First-principles data

Task: estimate the DFT-PBEsol result for CuGaO2 [R3m].
Answer: unit-cell edge length a 3.245 angstrom, lattice constant c 15.59 angstrom, ρ 5.791 g/cm3, mean nearest-neighbour (NN) spacing 1.899 angstrom, distance from gallium to the closest atom in its first coordination shell 1.845 angstrom and maximum distance from Ga to its first-shell neighbors 1.957 angstrom
In experiments on CuGaO2 (R-3m), the density is 6.034 g/cm³ (X-ray).

Q: What does GFN1-xTB (tight binding) give for Al3P2As [P3m1, No. 156]?
A: The G_Hill is 34.53 GPa, the Hill Young's modulus EH is 88.83 GPa, the elastic constant C11 is 123.6 GPa, the elastic constant C12 is 46.46 GPa, the elastic constant C13 is 38.05 GPa and the elastic constant C33 is 131.4 GPa.

Q: What does DFT-PBEsol give for TiO2 [Fm-3m] (on the lattice of HfO2)?
A: The calculated min. direct gap is 1.494 eV.
In the lab, unstrained TiO2 (anatase, I41/amd) shows a smallest direct gap of 3.5 eV.

Task: estimate the r2SCAN+rVV10 result for ordered VS1.5Te0.5 [Imm2, No. 44].
Answer: electronic DOS in a window of about ±0.4 eV centered on the Fermi energy 0.361 states/eV per atom, spin polarisation near the Fermi level -33.93 % and maximum site-projected spin moment 1.151 μB

Q: What does DFT-PBE give for cubic BaTiO3 [Pm-3m]?
A: The volume is 13 Å^3/atom.
Measurements on it find a volume of 12.89 Å³/atom (diffraction).

Task: estimate the PET-MAD-S 1.6 (machine-learned potential) result for TiTaPtZn [P4mm].
Answer: volume 16 Å^3/atom

Q: What does HSE06@PBE give for Ba2Zr7O16 [R-3, No. 148]?
A: The calculated min. direct gap is 5.965 eV.

Q: What does HSE06@PBE give for wurtzite ZnO [P63mc]?
A: The calculated min. direct gap is 2.466 eV.
As measured, it has a band gap of 3.34 eV.